formula & space group & method & result & lab value \\
\hline
Zr$_{3}$Ni$_{2}$Si$_{3}$Ge & Cm & DFT-r2SCAN & formation energy from the elements -0.84 eV atom⁻¹ & - \\
LiMnAs & P4/nmm & DFT-PBEsol & a 4.070 Å; lattice constant c 6.039 Å; density 4.543 g/cm³; mean nearest-neighbor separation 2.513 Å; d$_{min}$(Mn–first shell) 2.469 Å; maximum first-shell bond length around manganese 2.469 Å & a = 4.262 Å (10 K, neutron powder diffraction), density 4.02 g/cm³ (LiMnP type, measured density) \\